First-principles data

Formula  Space group  Case  Functional  Magnetic moment [μ_B/atom]  experimental value
Co3P2O8  No. 64  -  HSE06  0.69  -
MnCoB2  No. 26  -  HSE06  0.96  Co0.5Mn0.5B (alloy, Pnma): saturation moment per atom = 0.4245 μB (VSM)
CoPt2Cu3  No. 47  -  LDA  0.38  -
NpFe2Si2  No. 139  +1.5% biaxial strain in the (001) plane  SCAN+rVV10  0.46  -